DFT results

LAK run on lithium aluminum telluride (LiAlTe₂) (space group R3m) finished: volume per atom = 31.0 Å³ per atom
LAK run on nickel disilicide (NiSi₂) (space group Fm-3m) finished: volume per atom = 13.3 Å³ per atom [experimental value: volume 13.17 Å³/atom (diffraction)]
MACE-MPA-0 (machine-learned potential) run on AlN₃Sc₂ (space group P-3m1), uniaxial strain ∥ [1-100]: +3% finished: volume per atom = 10.7 Å³ per atom
PBEsol run on Ag₃Sb (space group Pmmn), +2% biaxial strain parallel to (010) finished: volume per atom = 19.0 Å³ per atom [experimental value: unstrained Ag3Sb (Pmmn): volume 19.03 Å³/atom (diffraction)]
PET-MAD-S 1.6 (machine-learned potential) run on CrGeNb (space group P-62m), uniaxial strain ∥ [0001]: +1.5% finished: volume per atom = 14.7 Å³ per atom
PBEsol run on Mo₃Nb₃W (space group R3m), +1% biaxial strain parallel to (0001) finished: volume per atom = 16.9 Å³ per atom
Vashishta (force field) run on moganite (silica) (space group C2/c), uniaxial strain ∥ [001]: +1% finished: volume per atom = 12.9 Å³ per atom [experimental value: unstrained SiO2 (C2/c): volume 12.67 Å³/atom (298 K, diffraction)]
CHGNet 0.3.0 (machine-learned potential) run on AgLiTa2O6 (space group Cmmm), at 4 GPa finished: volume per atom = 11.8 Å³ per atom